{"compound": "tetragonal SiWO5", "space_group": "I4mm", "system": "at a pressure of 3 GPa", "method": "DFT-PBE", "mean atomic volume [A^3/atom]": 14.8}
{"compound": "L12 Pt3Ga", "space_group": "Pm-3m", "method": "PET-MAD-S 1.6 (machine-learned potential)", "polycrystalline longitudinal sound velocity [km s⁻¹]": 4.091, "polycrystalline transverse sound velocity [km s⁻¹]": 1.932, "elastic Debye temperature θD [K]": 262.9}
{"compound": "rhombohedral K4InTaCl12", "space_group": "R-3m", "system": "(0001) biaxial strain, ε = +1.5%", "method": "DFT-PBEsol", "computed band gap [eV]": 1.74}
{"compound": "LiNbO3-type LiTaO3", "system": "(11-20) biaxial strain, ε = +2.4%", "method": "GW (G0W0@PBEsol)", "computed minimum direct band gap [eV]": 5.328, "experimental value": "unstrained LiTaO3 (R3c): smallest direct gap 4.9 eV (298 K)"}
{"compound": "monoclinic MgSiO3", "space_group": "C2/m", "method": "DFT-PBEsol", "remark": "without LO-TO splitting", "highest optical phonon frequency at Γ [cm-1]": 992, "experimental value": "MgSiO3 (R-3): highest zone-centre phonon 802 cm⁻¹ (powder, 293 K, Raman spectroscopy)"}
{"compound": "La2YTaO7", "space_group": "Cmmm", "method": "DFT-r2SCAN", "hole effective mass (harmonic mean over directions) [m₀]": 2.039}
{"compound": "monoclinic ordered Ga0.75Al0.25N", "space_group": "Cm", "system": "(100) biaxial strain, ε = +3%", "method": "DFT (LDA)", "me* [m₀]": 0.20}
{"compound": "rhombohedral LaBiFe2O6", "space_group": "R3", "system": "(0001) biaxial strain, ε = +0.8%", "method": "PET-OMat-S (machine-learned potential)", "energy difference ΔE with respect to the unstrained lattice [meV atom⁻¹]": 1.563, "avg. in-plane stress (+ = tension) [GPa]": 2.455}
{"compound": "tetragonal scheelite BiVO4", "space_group": "I41/a", "system": "-0.75% strain applied along the [110] axis", "method": "SevenNet-l3i5 (machine-learned potential)", "energy difference ΔE with respect to the unstrained lattice [meV atom⁻¹]": 0.310, "uniaxial normal stress (compression negative) [GPa]": -0.995}
{"compound": "trigonal ordered Ge0.5Si0.5C", "space_group": "P3m1", "system": "(0001) biaxial strain, ε = +2%", "method": "GFN1-xTB (tight binding)", "energy difference ΔE with respect to the unstrained lattice [meV atom⁻¹]": 12.50, "avg. in-plane stress (+ = tension) [GPa]": 8.220}
{"compound": "trigonal ordered Sc0.5Ga0.5N", "space_group": "P3m1", "method": "PET-OMAD-S (machine-learned potential)", "mean atomic volume [A^3/atom]": 12.8}
{"compound": "cubic GeTiO3", "space_group": "Pm-3m", "method": "B3LYP", "computed minimum direct band gap [eV]": 3.683}